Simulation summary

Q: What does r²SCAN give for trigonal Hf₃CdB₄ [P3m1, trigonal]?
A: The volume is 12.8 Å³/atom.

Q: What does r2SCAN+rVV10 give for hexagonal Nb₃S₄ [P6₃mc, hexagonal]?
A: The volume is 17.7 Å³/atom.

Task: estimate the r²SCAN result for rhombohedral Be₂Mo₂BN₅ [R3m, rhombohedral].
Answer: volume 8.2 Å³/atom

Q: What does r2SCAN+rVV10 give for monoclinic LaTeSO₆ [C2/m, monoclinic]?
A: The volume is 15.0 Å³/atom.

Task: estimate the r2SCAN+rVV10 result for monoclinic (O₂)Al₂F₈ [C2, monoclinic].
Answer: volume 12.7 Å³/atom

Task: estimate the r²SCAN result for monoclinic Mn₃MoN₄ [C2/m, monoclinic].
Answer: volume 9.6 Å³/atom

Q: What does r²SCAN give for tetragonal BaMgSbF [P4/nmm, tetragonal]?
A: The volume is 26.1 Å³/atom.

Task: estimate the r2SCAN+rVV10 result for trigonal WFeBi₂ [P3, trigonal].
Answer: volume 24.7 Å³/atom

Task: estimate the r²SCAN result for monoclinic gallium suboxide (Ga₂O) [P2₁/c, monoclinic].
Answer: volume 15.9 Å³/atom

Q: What does GGA-PBEsol give for trigonal In₂HfTi₂Mo₄S₁₄ [P312, trigonal]?
A: The volume is 22.8 Å³/atom.

Q: What does r²SCAN give for monoclinic Hf₅C₂ [Cm, monoclinic]?
A: The volume is 17.2 Å³/atom.

Task: estimate the GGA-PBEsol result for tetragonal V₉Cr₃Ni₄ [P4̄2m, tetragonal].
Answer: volume 11.9 Å³/atom

Q: What does r²SCAN give for orthorhombic Sr₂GaSnN₃ [Pnma, orthorhombic]?
A: The volume is 16.6 Å³/atom.

Task: estimate the r2SCAN+rVV10 result for monoclinic Ni₃AgAs₃ [Pm, monoclinic].
Answer: volume 14.6 Å³/atom

Q: What does r²SCAN give for triclinic FrWCl₇ [P1̄, triclinic] (without spin polarization)?
A: The volume is 31.0 Å³/atom.

Q: What does r²SCAN give for Cr5S6 [C2/m]?
A: The volume is 16.9 Å³/atom.
In the lab, Cr5S6 (P-31c) shows a volume of 16.21 Å³/atom (diffraction).